crystal	symmetry	system	theory	remark	result	experiment
Mo3O5	No. 2	-	r2SCAN+U	-	highest magnetic moment on any atom 0.72 μ_B; magnetic polarization J 0.00 T	-
SrN2	I4/mmm	-	DFT (r2SCAN)	-	bulk modulus B 75 GPa	bulk modulus 78 GPa (298 K, synchrotron powder XRD in a diamond-anvil cell)
C3Cr5Mg2	No. 139	-	DFT (r2SCAN)	-	formation energy per atom 0.17 eV atom⁻¹	-
Bi2NiHfO6	P21/m	-	r2SCAN+U+rVV10	-	computed electronic band gap 2.79 eV	-
O3RhTl	No. 63	double counting: following, bands: r2scan, kelvin: 600	r2SCAN+DMFT at 600 K	-	magnetic-ion contribution to the states at the poorer edge of the DMFT gap (0 if there is no gap or a wide band sets it) 0.00 %	-
Mo5NiP2	No. 1	spin-unpolarized	r2SCAN+rVV10	-	V/N 13.8 Å3/atom	-
CCaCr	No. 194	double counting: fixed, bands: pbesol, kelvin: 600	PBEsol+DMFT at 600 K with a fixed double counting, paramagnetic	-	DMFT gap in the paramagnetic phase 0.0 eV; largest persistent on-site moment along one axis in the paramagnetic DMFT solution 1.54 μ_B; largest unscreened (instantaneous) local moment along one axis within DMFT 2.33 μ_B	-
Mn6MoReN8	F-43m	-	DFT (r2SCAN)	-	V/N 12.1 Å3/atom	-
Nd2Cu2O5	P42/m	-	r2SCAN+U	-	V/N 13.0 Å3/atom	-
CuNiGa2S4	Pc	-	r2SCAN+rVV10	-	V/N 18.5 Å3/atom	-
AsBa2FO4	No. 57	-	DFT (r2SCAN)	-	density ρ 5.01 g/cm³; formation energy with respect to competing phases 16 meV/atom; cohesive energy 5.22 eV atom⁻¹	-
BGeO3	No. 5	-	DFT (r2SCAN)	-	density ρ 2.80 g/cm³; cohesive energy 5.70 eV atom⁻¹	-
AlCo5	No. 65	-	DFT (r2SCAN)	-	formation energy per atom -0.15 eV atom⁻¹	-
Cs2HgTe	No. 225	-	r2SCAN+rVV10	-	bulk modulus B 15 GPa	-
IrO3V	No. 162	-	DFT (r2SCAN)	the magnetic order is undecided	highest magnetic moment on any atom 0.67 μ_B; magnetic polarization J 0.11 T; abs(P(EF)) 76 %; magnetic energy difference ΔE = E_other − EFM (lowest-energy other order) 4 meV per magnetic atom	-
4H-AlN	-	-	hybrid DFT (HSE06)	-	computed minimum direct band gap 5.57 eV	AlN (4H, P63mc): band gap 5.9 eV (film, 298 K, approximate value, epitaxial layer on 4H-SiC, reflectance spectra)
BiNb6Sb	No. 210	-	DFT (r2SCAN)	-	magnetic moment per atom 0.00 Bohr magnetons per atom	-
HgI6W	No. 2	spin-unpolarized	r2SCAN+rVV10	-	computed minimum direct band gap 1.08 eV	-
Ca5Ge2S	No. 63	-	DFT (r2SCAN)	-	formation energy per atom -1.04 eV atom⁻¹	-
ZrVGe2	Pbam	-	DFT (r2SCAN)	-	V/N 16.7 Å3/atom	-
Cu2SiO3	C2	-	DFT (r2SCAN)	-	computed electronic band gap 0.89 eV	-
Mn7S8Sc	No. 225	-	DFT (r2SCAN)	the magnetic order is undecided	magnetic moment per atom 0.00 Bohr magnetons per atom	-
Gd4O5	No. 12	-	DFT (r2SCAN)	-	density ρ 7.87 g/cm³; formation energy with respect to competing phases 58 meV/atom; cohesive energy 6.75 eV atom⁻¹	-
NaO4VY	No. 113	-	r2SCAN+U	-	bulk modulus B 119 GPa	-